trigonal C₂Na₂Pd (P3̄m1), -3.6% uniaxial strain parallel to [0001] by DFT (LDA) → volume 16.7 A^3/atom
monoclinic Ag₂GeS₃ (Cc), +1% (010) biaxial strain by PET-OMAD-S (machine-learned potential) → volume 21.7 A^3/atom [experimental value: unstrained Ag2GeS3 (Cmc21): volume 22.06 Å³/atom (diffraction)]